Computed values

| Compound | Space group | System | Theory | Remark | Theoretical band gap [eV] | experiment |
|---|---|---|---|---|---|---|
| F6SrTi | R-3m | lattice parameters set to SrCrF6 values | HSE06 | - | 6.61 | - |
| PdPbI6 | R-3m | +0.75% biaxial strain in the (0001) plane | r²SCAN | - | 0.00 | - |
| C4H10Cl2N6O4Zn | P21/c | at p = 4 GPa | DD-RSH-CAM | - | 8.33 | - |
| Co2Fe | I4/mcm | - | HSE06 | - | 0.00 | - |
| La3MgRu | Pm-3m | -0.5% biaxial strain parallel to (001) | PBEsol | - | 0.00 | - |
| AgAuLa | I4mm | lattice parameters set to HfAuAg values | HISS | - | 0.00 | - |
| Ag2GeMgSe3Te | Cm | - | HSEsol | - | 0.84 | - |
| Ag3Ba2NiSi2 | P3m1 | at p = 4 GPa | HSE06 | - | 0.00 | - |
| Au4Ni4Zr | I4/mmm | lattice parameters set to ZrPd4Au4 values | PBEsol | - | 0.00 | - |
| HgS2TeZn2 | Imm2 | - | HSEsol | - | 0.92 | - |
| PbTe | P63/mmc | -1% strain applied along the [0001] axis | HSE06 | - | 0.29 | unstrained PbTe (phase not stated): band gap = 0.3 eV (298 K, from conductivity slope or optical absorption edge, not stated which) |
| Y4CoNi3Ga8 | Cm | - | HSEsol | - | 0.00 | - |
| Nb2S8TaW | P-6m2 | - | GFN1-xTB (tight binding) | doubtful: it relaxed to a cell whose proportions differ from the given one's by over 8% | 0.00 | - |
| Hf2PdAs4 | P-4m2 | +2.25% shear strain between [110] and [001] | HSE06 | - | 0.00 | - |
| Mn5Pb2Al | I4/mmm | - | PBEsol | - | 0.00 | - |
| In2Ni6SbSn | Pmm2 | - | MGGAC | - | 0.00 | - |
| GeO4Pb2 | Pnma | - | HSE06 | - | 4.05 | - |
| LaSiO | R-3m | - | AM05+U+SOC | - | 0.49 | - |
| LN-type O3TiZn | - | - | mTASK | - | 3.88 | O3TiZn (R-3): band gap = 3.06 eV |
| AgPtSn6 | R-3 | - | HSE06 | - | 0.00 | - |
| AlIn4Mg2Sn4Zn | I222 | under biaxial strain of -1.5% in the (010) plane, other dimensions fixed | HSE06 | - | 0.00 | - |
| AlBaO6Ti2 | Cm | +2% strain applied along the [001] axis | optB88-vdW | doubtful: the gap is so narrow that the bands may be crossed or inverted | 0.05 | - |
| tetragonal SrTiO3 | I4/mcm | at 3 GPa | HSE06 | - | 3.40 | SrTiO3 (I4/mcm) at ambient pressure: band gap = 3.2 eV (single crystal, 4.2 K, spectroscopic ellipsometry) |
| FePtF6 | R-3 | - | HSE06 | doubtful: the run may have ended in a false, metastable or unconverged electronic or spin state | 0.00 | - |
| beta-GaSe | - | +1% [0001] uniaxial strain, lateral dimensions fixed | r²SCAN | - | 1.57 | unstrained GaSe (P63/mmc): band gap = 2.0 eV |
| MoNb | C2/m | - | vdW-DF | - | 0.00 | - |
| CrK3O8 | I-42m | - | r²SCAN | - | 2.34 | - |
| D023 MnPd3 | - | -4.5% biaxial strain parallel to (001) | PBEsol | - | 0.00 | - |
| Ba2ILiO6 | Fm-3m | - | DD-RSH-CAM | - | 5.73 | - |
| Ag3Al3Co2 | P4/mmm | at p = 10 GPa | HSEsol | - | 0.00 | - |
| HfSeTe | I212121 | - | evGW0@r2SCAN | - | 2.62 | - |
| Cd2Fe3Ga | P4/mmm | - | PBEsol | - | 0.00 | - |